Crystal & Space group & System & lab value & Theory & Work function [eV] \\
\hline
(10-10) TiN surface & P6$_3$/mmc, no. 194 & 7.6 Å film & TiN (Fm-3m): work function = 3.74 eV (approximate value) & r²SCAN & 3.42 \\
(001) simple cubic Ge surface & - & 8.1 Å film & Ge (diamond, Fd-3m): work function = 4.7 eV ((001) face, UPS) & RPBE & 4.12 \\
PtPdSi2 & Pmc21 & (010) surface, 18.0 Å film & - & optB86b-vdW & 4.94 \\
TaNbC2 & P4/mmm & (110) surface, 4.4 Å film & - & r²SCAN & 3.25 \\
(010) PdNiTe$_4$ surface & C2/m, no. 12 & 4.0 Å film & - & PBE & 4.26 \\
Co2PtAl & I4/mmm & (100) surface, 5.5 Å film & - & PBEsol & 4.84 \\
(110) TaVRu$_2$ surface & P4/mmm, no. 123 & 8.3 Å film & - & r²SCAN & 4.76 \\
(100) TiAl3-type NbGa$_3$ surface & - & 7.7 Å film & - & WC & 4.31 \\
(0001) HgSn$_3$ surface & P6$_3$/mmc, no. 194 & 8.2 Å film & - & r²SCAN & 3.84 \\
(100) Co$_6$Pd surface & C2/m, no. 12 & 4.2 Å film & - & vdW-DF-C09 & 4.39 \\
Au$_5$Ag & - & slab model of the (110) surface, about 8 Å thick ({210} on the underlying cubic axes), with Pd for the outermost Au & - & PBEsol & 4.89 \\
4H-NbSe$_2$ & P-6m2, no. 187 & two-dimensional crystal, 2 layers & NbSe2 (P63/mmc): work function = 5.9 eV & r²SCAN+D3(BJ) & 5.75 \\